DFT results

tetragonal Sr4SbPBr2 (space group I-4m2, no. 119), at 2 gigapascals by mBEEF -> calculated E_gap 1.62 eV
rhombohedral InAu2Sb (space group R-3m, no. 166) by mBEEF -> volume 22.4 A^3/atom
trigonal La2O2Se (lanthanum oxyselenide) (space group P-3m1, no. 164) by HSEsol -> volume 20.1 A^3/atom [measured: volume = 20.44 Å³/atom (diffraction)]
orthorhombic Ge5Si (space group Imm2, no. 44) by HSE06 -> calculated lowest direct bandgap 1.262 eV
Nb4Ru (space group R-3m) by WC -> electronic density of states near the Fermi level (within about 0.4 eV) 0.697 states/eV per atom
orthorhombic Rh3PtB4 (space group C222, no. 21) by AM05 -> electronic density of states near the Fermi level (within about 0.4 eV) 0.625 states/eV per atom
tetragonal BaNbAuAs2 (space group I-4m2, no. 119) by r2SCAN -> crystallographic density Dx 7.916 g/cc, average distance from each atom to its closest neighbor 2.793 Å, a-axis length 4.221 Å, unit-cell parameter c 13.59 Å, mean distance d_avg of the 4 nearest atoms from the Au site 2.613 Å
LiSrZnF6 (space group P312), +1.5% biaxial strain in the (0001) plane, other dimensions held by r2SCAN -> lowest zone-center optical phonon frequency (negative if imaginary) 82.48 cm-1